| Crystal | Space group | System | Method | Remark | Result | measured |
|---|---|---|---|---|---|---|
| zirconium silicate | C2/m | - | HSE06@PBE | - | calculated E$_{g}$ 6.43 eV | ZrSiO4 (body-centred tetragonal, I41/amd): band gap 6.5 eV (approximate) |
| PdF2-type magnesium fluoride | - | at 20 GPa | DFT-PBEsol | - | static k value 13.1 | MgF2 (phase not stated) at ambient pressure: static permittivity 5.5 (radar frequency) |
| Mn | Im-3m | - | CHGNet 0.3.0 (machine-learned potential) | - | elastic tensor component C$_{11}$ 141.0 GPa; elastic tensor component C$_{12}$ 151.4 GPa; elastic tensor component C$_{44}$ 49.86 GPa | - |
| rock-salt ZrC | Fm-3m | - | PBE+SOC | - | D(E$_{F}$) 0.141 states/eV per atom | - |
| Cd$_{7}$Se$_{2}$Te$_{5}$ | R3m | - | DFT-PBE | - | enthalpy of formation -0.49 eV atom⁻¹ | - |
| TiWCB | R3m | - | PET-MAD-S 1.6 (machine-learned potential) | without LO-TO splitting | highest Γ-point phonon frequency 726 1/cm | - |
| PdPtGeSi | P4mm | - | SevenNet-l3i5 (machine-learned potential) | doubtful: it relaxed to a cell whose proportions differ from the given one's by over 8% | incompressibility 145 GPa | - |
| InGa2AlAs4 | P-4m2 | -2.4% uniaxial strain along [100] | PET-OMAD-S+D3(BJ) (machine-learned potential) | without LO-TO splitting | highest Γ-point phonon frequency 379 1/cm | - |
| Mg7La | P4/mmm | +2% biaxial strain in the (001) plane | SevenNet-l3i5 (machine-learned potential) | - | minimum optical phonon frequency ω$_{min}$ at the Γ point (imaginary modes negative) 62.79 1/cm | - |
| LuScO3 | P3m1 | - | WC | - | volume 11.7 Å³ per atom | - |
| CsCl-type RuSi | Pm-3m | - | DFT-PBEsol | - | D(E) averaged from about 0.2 eV below to about 0.2 eV above E$_{F}$ 0.116 states/eV per atom; Voigt–Reuss–Hill shear modulus 120.5 GPa; Hill-averaged Young's modulus 315.9 GPa; elastic tensor component C$_{11}$ 539.9 GPa; elastic tensor component C$_{12}$ 147.7 GPa; elastic tensor component C$_{44}$ 86.02 GPa | - |
| InGa$_{3}$N$_{3}$Sb | P3m1 | -2% biaxial strain in the (0001) plane | rev-vdW-DF2 | - | D(E) averaged from about 0.2 eV below to about 0.2 eV above E$_{F}$ 0.136 states/eV per atom; strain-induced change in total energy 12.31 meV/atom; average in-plane stress (σ$_{xx}$ + σ$_{yy}$)/2 (tensile > 0) -6.296 GPa | - |
| CoNiZnSn | P4mm | +2.4% biaxial strain in the (001) plane, other dimensions held | DFT-PBE | - | ⟨d$_{NN}$⟩ 2.649 Å; shortest center-to-vertex distance in the Zn coordination polyhedron 2.633 Å; first-shell Zn bond distance (max.) 3.181 Å | - |
| Hf$_{3}$Se$_{5}$Te | - | free-standing 2D crystal, +2.4% biaxial strain in its plane | DFT-PBE | - | calculated E$_{g}$ 0.48 eV | - |
| Fe$_{4}$Co$_{3}$Ni | P4/mmm | +0.5% uniaxial strain along [110] | MACE-MPA-0 (machine-learned potential) | - | volume 11.7 Å³ per atom | - |
| AlSb | Immm | - | MACE-MPA-0 (machine-learned potential) | - | Γ-point frequency of the computational cell's topmost phonon branch 191.2 1/cm | - |
| SnHfS3 | Pnma | -2% uniaxial strain along [010] | SevenNet-l3i5 (machine-learned potential) | - | strain-induced change in total energy 2.470 meV/atom; uniaxial stress (tension positive) -1.585 GPa | - |
| HoMn$_{3}$Sn$_{2}$ | P$\bar{6}$2m | - | DFT-PBE | - | volume 18.8 Å³ per atom | - |
| PbGe$_{5}$C$_{6}$ | P3m1 | - | r²SCAN+D3(BJ) | - | m$_{h}$* (harmonic average over directions) 0.460 m₀ | - |
| In4Al2As3Sb3 | C2 | - | MACE-MPA-0 (machine-learned potential) | - | volume 30.4 Å³ per atom | - |
| Sr3SiSe | P3m1 | at 2 GPa | DFT-PBE | without LO-TO splitting | highest Γ-point phonon frequency 280 1/cm | - |
| ScBiFe2O6 | R3 | spins ferromagnetic | DFT-PBE | - | total magnetic moment per atom 1.00 μB per atom | - |
| scandium oxide | R$\bar{3}$c | -2% uniaxial strain along [0001] | DFT-HSE06 | - | calculated E$_{g}$ 6.00 eV | unstrained Sc2O3 (Ia-3): band gap 5.7 eV |
| TaWMo$_{2}$Si$_{8}$ | I$\bar{4}$m2 | - | DFT-PBEsol | - | calculated E$_{g}$ 0.00 eV | - |
| La$_{2}$S$_{2}$Te | P$\bar{3}$m1 | on the lattice of Nd2S2Te | DFT-r2SCAN | without LO-TO splitting | highest Γ-point phonon frequency 276 1/cm | - |
| CuAu-type InGaP$_{2}$ | - | - | HSE06@PBE | - | calculated E$_{g}$ 1.48 eV | InGaP2 (phase not stated): band gap 1.83 eV (p-type) |
| rocksalt lead telluride | - | +1.5% uniaxial strain along [001], other dimensions held | DFT-PBE | - | strain-induced change in total energy 2.424 meV/atom; uniaxial stress (tension positive) 1.433 GPa | - |
| cupric oxide | P4$_{2}$/mmc | -2.25% biaxial strain in the (001) plane | DFT-PBE | - | volume 11.0 Å³ per atom | unstrained CuO (C2/c): volume 10.13 Å³/atom (diffraction) |
| Ge$_{2}$Si | I4/mmm | - | GFN1-xTB (tight binding) | doubtful: it relaxed to a cell whose proportions differ from the given one's by over 8% | volume 21.1 Å³ per atom | - |
| cubic perovskite potassium tantalate | - | +2.4% biaxial strain in the (111) plane | DFT-PBE | doubtful: the result may have an error that comes from the set-up or the analysis | average electron effective mass 0.42 m₀ | unstrained KTaO3 (perovskite, Pm-3m): electron mass 0.69 m_e |
| TiSi$_{2}$C$_{3}$ | P3m1 | - | DFT-PBEsol | - | lattice constant a 2.813 Å; unit-cell edge length c 9.351 Å; mass per unit volume 3.631 g/cm3; ⟨d$_{NN}$⟩ 1.844 Å | - |
| Fe$_{4}$AsPCl$_{2}$ | P4mm | +1% biaxial strain in the (001) plane | PBE+D3(BJ) | - | total magnetic moment per atom 1.12 μB per atom | - |